MoW2TaS8 (space group No. 187) (under biaxial strain of -1% in the (0001) plane) was studied in PBE+D3(BJ), where its cell volume per atom equals 17 Å3/atom.
Experiment gives CdGa2S4 (I-4) a volume of 22.37 Å³/atom (diffraction). Within MACE-MPA-0 (machine-learned potential), defect chalcopyrite cadmium gallium sulfide is found to have a cell volume per atom of 24 Å3/atom.
LiFeAs (space group P4/nmm) (spins alternating (100) planes) was studied in DFT (PBE), where its magnetic moment equals 0.0 Bohr magnetons per atom.
When CdTi (P4/nmm) is measured, the volume is 18.88 Å³/atom (diffraction). Within LAK, CdTi (space group No. 129) is found to have a cell volume per atom of 20 Å3/atom.
Al2Ga4P3Sb3 (space group No. 115) was studied in GLLB-SC, where its electron effective mass m* equals 0.09 mₑ.
Within DFT-LDA, AlIn6P4As3 (space group No. 160) (uniaxially strained by +1% along [0001]) is found to have an energy difference ΔE with respect to the unstrained lattice of 0.871 meV/atom and an applied uniaxial stress (σ > 0 for tension) of 1.089 GPa.
Within PW91, Al2YLaO6 (space group No. 123) (under 20 GPa pressure) is found to have a calculated lowest direct bandgap of 3.628 eV.
Within GLLB-SC, ordered Sn0.2Ge0.1Si0.7 (space group No. 8) (under biaxial strain of +2% in the (010) plane) is found to have a hole conductivity effective mass (directional harmonic mean) of 0.168 mₑ.
dhcp Pd (space group P63/mmc) (+3% biaxial strain in the (0001) plane) was studied in revPBE+SOC (remark: doubtful), where its mean Fermi velocity ⟨v_F⟩ equals 2.037 10⁵ m/s.
Mg2Pb3Se5 (space group I4/mmm) (-1.6% uniaxial strain along [100]) was studied in DFT (PBE), where its electron effective mass m* equals 0.21 mₑ.
In the lab, CuS (P63/mmc) shows a volume of 17.04 Å³/atom (diffraction). Within DFT-LDA, copper(II) sulphide (CuS) (space group No. 186) is found to have a cell volume per atom of 16 Å3/atom.
Within rev-vdW-DF2, Al2GaBN4 (space group No. 25) is found to have a distance from B to its farthest first-shell neighbor of 1.476 angstrom.